Q: What does r2SCAN+rVV10 give for the (010) face of beryllium diboride (space group #63)?
A: The specific surface energy is 1.51 J m-2.

Task: estimate the DFT (r2SCAN) result for the (112) face of CdIr2Zr2 (space group #71).
Answer: electron work function 3.98 eV

Task: estimate the DFT (r2SCAN) result for Ir2ZnZr2 (space group #71).
Answer: heat of formation -0.79 eV per atom

Task: estimate the DFT (r2SCAN) result for a neutral O vacancy in O8Ta2Zn3 (space group #15) (under oxygen-rich conditions).
Answer: defect formation enthalpy ΔH_f 5.16 eV

Task: estimate the hybrid DFT (HSE06) result for LiLu8Na7S16 (space group #166).
Answer: volumetric mass density 5.00 g/cc and energy relative to competing phases 4 meV atom⁻¹

Q: What does hybrid DFT (HSE06) give for Lu8MgNa7S16 (space group #166)?
A: The mean atomic volume is 21.2 Å^3/atom.

Measurements on NbB2 (P6/mmm) find a formation enthalpy of -247 kJ/mol (298 K, oxygen bomb calorimetry).
Q: What does r2SCAN+rVV10 give for AlB2-type niobium diboride?
A: The heat of formation is -0.78 eV per atom.

Task: estimate the r2SCAN+rVV10 result for the (331) face of Cu2ZnZr (space group #225).
Answer: electron work function 4.38 eV